First-principles data

Within PW91, a NbN(110) slab (I41md) (thickness t = 6.2 Å) is found to have an ionization energy of 2.98 eV.
Within r2SCAN meta-GGA, a Cd2AsCl(11-20) slab (R3m) (thickness t = 4.4 Å) is found to have an ionization energy of 5.76 eV.
Within HSE06@PBE, a ZnMgO2(11-20) slab (R3m) (thickness t = 6.5 Å) is found to have an ionization energy of 7.07 eV.
The (10-10) surface of SnGe (P63mc) (3.7 Å film, hydrogen-capped) was studied in r2SCAN meta-GGA, where its ionization energy equals 4.98 eV.
A 2D form of CdCaBr4 (P2/m) (N = 3 layers) was studied in HSE06@PBE, where its ionization energy equals 8.13 eV.
Within rev-vdW-DF2, a sheet of SnGeSeTe (Pm) (1 layer) (remark: doubtful) is found to have an ionization energy of 4.13 eV.
A 2D form of Bi4CaBa3S8F4 was studied in HSE06@PBE (remark: doubtful), where its ionization energy equals 5.32 eV.
a HfO2(001) slab (Pbca) (thickness t = 5.0 Å) was studied in MS2, where its ionization energy equals 7.47 eV.
Within PBE+D3(BJ), a sheet of Bi3SbTe6 (Cm) (1 layer) is found to have an ionization energy of 5.19 eV.
Within WC, an AlBN2(11-20) slab (P3m1) (thickness t = 8.6 Å) is found to have an ionization energy of 5.19 eV.
Within DFT-LDA, a PdK2C2(11-20) slab (P-3m1) (thickness t = 5.2 Å) is found to have an ionization energy of 1.74 eV.
Measurements on the (111) surface of Cu2O (Pn-3m) find an ionisation energy of 5.62 eV (cuprite, simple cubic, (111) face, 300 K, photoemission with 6 eV laser light). Within PBEsol+U, a Cu2O(111) slab (Pn-3m) (thickness t = 7.3 Å) is found to have an ionization energy of 5.20 eV.
a ZnCd2MgS4(010) slab (Cm) (thickness t = 6.0 Å) was studied in PBEsol+D3, where its ionization energy equals 6.20 eV.
Within PBE+D3(BJ), a 2D form of ZrHfO3Te (Pmm2) (1L) (remark: doubtful) is found to have an ionization energy of 5.12 eV.
A sheet of Hf2Zr2S5Se3 was studied in DFT (PBEsol), where its ionization energy equals 5.84 eV.
Within rev-vdW-DF2, a 2D form of alpha-PbO (N = 5 layers) is found to have an ionization energy of 4.36 eV.
A 2D form of WTeS (C2/m) (N = 2 layers) was studied in r2SCAN meta-GGA, where its ionization energy equals 4.80 eV.
a Hg2SSe(10-10) slab (P63mc) (thickness t = 7.5 Å) was studied in HSE06 hybrid DFT, where its ionization energy equals 5.99 eV.
A 2D form of SnZrN2Cl2 (C2/m) (1L) was studied in DFT (PBE), where its ionization energy equals 7.05 eV.
an Al2O3(11-20) slab (R-3) (thickness t = 9.6 Å) was studied in PBE0@PBE, where its ionization energy equals 9.05 eV.
Within DFT (PBEsol), the (110) surface of SnSiGe2 (I-42d) (6.3 Å film, hydrogen-capped) is found to have an ionization energy of 4.69 eV.
Within DFT (PBEsol), an AlInCdO4(11-20) slab (R3m) (thickness t = 5.0 Å) is found to have an ionization energy of 5.68 eV.
Within rSCAN, a 2D form of Si4Ge2As3P3 (remark: doubtful) is found to have an ionization energy of 5.82 eV.
The (11-20) surface of Al2PAs (R3m) (7.9 Å film) was studied in DFT-LDA, where its ionization energy equals 5.73 eV.